DFT results

- ordered Al$_{0.5}$Ga$_{0.5}$Sb$_{0.25}$As$_{0.75}$ in Pmm2: DFT-PBEsol volume 24.2 Å³/atom
- Al1 In2 Ir3 in P4/mmm: DFT-PBEsol volume 15.5 Å³/atom
- Ag1 I5 Na4 in Immm: rev-vdW-DF2 volume 32.0 Å³/atom
- Al1 Hf1 Ti6 in P$\bar{6}$m2, +0.5% biaxial strain parallel to (0001): mBEEF volume 17.5 Å³/atom
- B2 Cr1 V1 in Amm2, 10 GPa: PET-MAD-S 1.6 (machine-learned potential) volume 8.3 Å³/atom
- Cu1 Sc1 Si1 in P6$_3$/mmc, +0.8% biaxial strain parallel to (0001): DFT-PBEsol volume 15.5 Å³/atom
- Al2 In2 N7 Sc3 in R$\bar{3}$m, +2% biaxial strain parallel to (0001): DFT-HSE06 volume 11.1 Å³/atom
- BaPdSi3 in Fmm2: DFT-r2SCAN volume 20.0 Å³/atom
- Au1 Y1 Zr2 in P4mm: DFT-PBEsol volume 22.6 Å³/atom
- C3 Pb1 Si3 Sn1 in Pm, -2% biaxial strain parallel to (001): DFT (LDA) volume 14.8 Å³/atom
- potassium cyanide (KCN) in Pnma: DFT-r2SCAN volume 39.4 Å³/atom
- ordered Cd$_{0.75}$Zn$_{0.25}$Se$_{0.75}$Te$_{0.25}$ in Cm: DFT-HSE06 volume 29.0 Å³/atom
- Ca3AlGaAs4 in C2: DFT-PBEsol volume 23.6 Å³/atom
- RhSn2 in I4/mcm, +2% biaxial strain in the (001) plane: DFT-r2SCAN volume 20.2 Å³/atom; vs measured: unstrained RhSn2 (I4/mcm): volume = 19.37 Å³/atom (diffraction)
- ordered Ba$_{0.5}$Sr$_{0.5}$MoO$_4$ in I$\bar{4}$m2: DFT-PBEsol volume 17.7 Å³/atom
- ordered Mg$_{0.75}$Hg$_{0.25}$O in P$\bar{6}$m2: DFT (LDA) volume 12.5 Å³/atom
- Al2 Co1 Pt2 Ru1 Ti2 in C222: DFT-PBEsol volume 13.9 Å³/atom
- ZrTiO4 in C2, -3% biaxial strain in the (001) plane: DFT-PBEsol volume 12.6 Å³/atom
- C49 titanium disilicide: r2SCAN+D3(BJ)-ATM volume 14.0 Å³/atom; vs measured: TiSi2 (Fddd): volume = 14.14 Å³/atom (diffraction)
- ordered Mg$_{0.75}$Zn$_{0.25}$O in R$\bar{3}$m, under uniaxial strain of -0.8% in the [1$\bar{1}$00] direction: rigid-ion Morse (force field) volume 9.4 Å³/atom
- Mo2 W1 in P$\bar{1}$, -1.5% biaxial strain parallel to (010): PET-MAD-S 1.6 (machine-learned potential) volume 15.6 Å³/atom
- Au3 Zr2 in P4/nmm: DFT-PBEsol volume 18.7 Å³/atom
- Pt7 Ru1 in Fm$\bar{3}$m: DFT-r2SCAN volume 15.1 Å³/atom
- In1 Ta3 in Pm$\bar{3}$n: LAK volume 19.5 Å³/atom
- Au1 Br1 Rb2 in Fm$\bar{3}$m: DFT-PBEsol volume 33.7 Å³/atom
- Pt1 Ta2 Ti1 in Ama2: PET-OMAD-S (machine-learned potential) volume 16.4 Å³/atom
- 2-manganese tetraphosphide: SevenNet-l3i5 (machine-learned potential) volume 14.5 Å³/atom; vs measured: volume = 14.61 Å³/atom (diffraction)
- As4 Ba4 In1 Tl3 in Cm: DFT-PBEsol volume 32.6 Å³/atom
- tricalcium aluminate (Ca$_3$Al$_2$O$_6$) in I4/mmm, 6 GPa: PET-MAD-S 1.6 (machine-learned potential) volume 11.0 Å³/atom; vs measured: Ca3Al2O6 (Pm-3m) at ambient pressure: volume = 13.43 Å³/atom (diffraction)
- Ir7 V1 in Fm$\bar{3}$m: DFT (LDA) volume 13.6 Å³/atom
- Ga1 O12 Sc6 Y1 in R$\bar{3}$: DFT-PBEsol volume 11.9 Å³/atom
- Mo2 Pt1 Rh1 in Pmm2: BEEF-vdW volume 15.2 Å³/atom